DFT results

C49 hafnium digermanide, -0.5% (001) biaxial strain by PET-OMAD-S (machine-learned potential) → volume 17.3 Å³ per atom; vs experiment: unstrained HfGe2 (Cmcm): volume = 18.03 Å³/atom (diffraction)
Ni4LuP2 (space group #136) by PBEsol → average DOS within approximately ±0.4 eV of the Fermi level 0.673 states/eV per atom